Calculated properties

| compound | space group | case | theory | remark | cell volume per atom [Å³ per atom] | measured |
|---|---|---|---|---|---|---|
| Cs3Ag2I | P4/mmm | - | GGA-PBEsol | - | 43 | - |
| Y$_{6}$PbGe$_{3}$Si$_{4}$ | P1 | - | MACE-MPA-0 (machine-learned potential) | - | 23 | - |
| Mn$_{3}$Pt | Pm$\bar{3}$n | spins 120° order | DFT-LDA | doubtful | 12 | Mn3Pt (Pm-3m): volume 14.08 Å³/atom (diffraction) |
| TaWSSe3 | P-3m1 | - | HSE06+D3(BJ) | - | 19 | - |
| In5Ga2As7 | R3m | - | MACE-MPA-0 (machine-learned potential) | - | 28 | - |
| scheelite-type BaMoO4 | I41/a | -3% biaxial strain in the (001) plane | HSE | - | 16 | unstrained BaMoO4 (I41/a): volume 16.67 Å³/atom (298 K, diffraction) |
| Sc$_{4}$Pd$_{5}$In | P4/mmm | - | r2SCAN+SOC | - | 18 | - |
| AgHgF$_{3}$ | Pm$\bar{3}$m | - | DFT-LDA | - | 16 | - |
| CaS2 | Pna21 | - | HSE | - | 23 | - |
| ordered In$_{0.2}$Al$_{0.8}$P$_{0.8}$Sb$_{0.2}$ | R3m | - | HSE | - | 23 | - |
| NbV$_{2}$P | Cmcm | - | PET-OMat-S (machine-learned potential) | - | 14 | - |
| ordered Cd$_{0.2}$Hg$_{0.8}$Se$_{0.6}$S$_{0.2}$Te$_{0.2}$ | C222$_{1}$ | +2% biaxial strain in the (010) plane | HSEsol | - | 29 | - |
| Ti$_{3}$Pd$_{5}$ | P4/mmm | - | MEAM (force field) | - | 15 | - |
| OsTlBr$_{6}$ | R$\bar{3}$m | +1.5% uniaxial strain along [11-20] | r²SCAN | - | 32 | - |
| La$_{4}$Co$_{2}$ZnCd$_{2}$ | Pm | +3% biaxial strain in the (001) plane | r²SCAN | - | 26 | - |
| AuTaF6 | P42/mcm | - | PET-MAD-S 1.6 (machine-learned potential) | - | 15 | - |
| ordered In$_{0.6}$Ga$_{0.4}$P$_{0.4}$As$_{0.6}$ | Cm | - | GGA-PBEsol | - | 25 | - |
| Cs$_{2}$BaZn$_{2}$S$_{4}$ | C2/m | - | GGA-PBEsol | - | 29 | - |
| Ta$_{2}$Mn$_{3}$Au | P6$_{3}$/mmc | - | r²SCAN | - | 14 | - |
| H$_{4}$Hg$_{2}$N$_{2}$BrCl | Pmm2 | - | r2SCAN+D3(BJ) | - | 16 | - |
| TaMoSi$_{2}$C$_{4}$ | P3m1 | - | DFT-LDA | - | 12 | - |
| CuAlSe$_{2}$ (copper aluminium diselenide) | P4$_{2}$/m | - | HSE | - | 28 | CuAlSe2 (I-42d): volume 21.54 Å³/atom (diffraction) |
| CoSe$_{2}$ (cobalt diselenide) | C2/m | at 3 GPa | HISS | - | 16 | CoSe2 (Pa-3) at ambient pressure: volume 16.76 Å³/atom (diffraction) |
| C$_{12}$H$_{12}$N$_{2}$Te$_{2}$ | P$\bar{1}$ | at 2 GPa | r2SCAN+D3(BJ) | - | 10 | C12H12N2Te2 (P-1) at ambient pressure: volume 11.63 Å³/atom (93 K, diffraction) |